DFT results

According to DFT-r2SCAN, zinc-site gallium in KZnBi (P4/nmm, no. 129) (25% Ga) has a unit-cell edge length a of 4.873 angstrom, a lattice constant c of 7.955 angstrom, a mean distance between the dopant and its 4 nearest neighbours of 2.907 angstrom and a volumetric strain based on volume per atom of 2.560 %. At the DFT-PBE level, magnesium-site gold (site 2 of 3) in LiMg6GaO8 (P4/mmm, no. 123) (1 in 12) shows a unit-cell edge length a of 4.323 angstrom, a lattice constant c of 8.463 angstrom, a mean distance between the dopant and its 6 nearest neighbours of 2.278 angstrom and a volumetric strain based on volume per atom of 3.997 %. According to DFT-PBE, KYS2 (R-3m, no. 166) has a unit-cell edge length a of 4.053 angstrom, a lattice constant c of 22.08 angstrom, a D_calc of 3.047 g/cm3, an average nearest-neighbour interatomic distance of 2.880 angstrom and a minimum interatomic distance of 2.771 angstrom. Experimentally, it has a = 4.022, c = 21.884 Å (293 K, diffraction). According to DFT-PBE, ordered YTa0.5Nb0.5O4 (C2, no. 5) has a unit-cell edge length a of 7.069 angstrom, a b-axis lattice constant of 11.08 angstrom, a lattice constant c of 5.106 angstrom, a D_calc of 6.391 g/cm3, an average nearest-neighbour interatomic distance of 1.968 angstrom and a β (conventional cell) of 131.1 degrees. According to DFT-PBE, nitrogen-site selenium (site 2 of 4) in In5GaN6 (Pmm2, no. 25) (1 in 12) has a unit-cell edge length a of 3.572 angstrom, a b-axis lattice constant of 10.85 angstrom, a lattice constant c of 5.033 angstrom, a mean distance between the dopant and its 4 nearest neighbours of 2.592 angstrom and a volumetric strain based on volume per atom of 6.183 %. According to DFT-PBEsol, thallium-site lead in TlAlPAs (P3m1, no. 156) (1 in 9) has a unit-cell edge length a of 4.103 angstrom, a lattice constant c of 6.855 angstrom, a mean distance between the dopant and its 4 nearest neighbours of 2.679 angstrom and a volumetric strain based on volume per atom of 0.471 %. According to DFT-PBEsol, ordered Sn0.5Ge0.5 (P3m1, no. 156) has a unit-cell edge length a of 4.324 angstrom and a lattice constant c of 10.59 angstrom. According to PBE+D3(BJ), 1T-IrTe2 has a unit-cell edge length a of 3.940 angstrom and a lattice constant c of 5.295 angstrom. Experiment gives it a = 3.93, c = 5.393 Å (CdI2 type). According to PBE+D3(BJ), tin-site antimony in romarchite (SnO) (1 in 16) has a unit-cell edge length a of 3.831 angstrom, a lattice constant c of 4.671 angstrom, a mean distance between the dopant and its 4 nearest neighbours of 2.127 angstrom and a volumetric strain based on volume per atom of -2.026 %. At the DFT-r2SCAN level, AgTlSe (Pnma, no. 62) shows a unit-cell edge length a of 8.419 angstrom, a b-axis lattice constant of 4.668 angstrom, a lattice constant c of 7.562 angstrom, a D_calc of 8.744 g/cm3, an average nearest-neighbour interatomic distance of 2.863 angstrom and a minimum interatomic distance of 2.670 angstrom. Experimentally, it has a = 7.476, b = 4.638, c = 8.69 Å (diffraction, on the paper's own axes) and a density of 8.93 g/cm³ (TiNiSi type, X-ray diffraction). At the DFT-PBEsol level, MnCoB4 (Pmm2, no. 25) shows a unit-cell edge length a of 2.809 angstrom, a b-axis lattice constant of 4.338 angstrom and a lattice constant c of 3.743 angstrom. At the DFT-PBEsol level, a (110) film of TlI (about 15 Å thick) shows a unit-cell edge length a of 4.137 angstrom, a b-axis lattice constant of 5.851 angstrom, an average nearest-neighbour interatomic distance of 3.496 angstrom and a distance between the outermost atomic planes of 11.66 angstrom.